Simulation summary

[r²SCAN+rVV10] Sc2S3 (space group I41/amd), no spin: volume = 21.0 Å^3/atom
[DFT-HSE06] distorted infinite-layer CaFeO2: volume = 12.8 Å^3/atom [lab value: CaFeO2 (P4/mmm): volume 12.69 Å³/atom (diffraction)]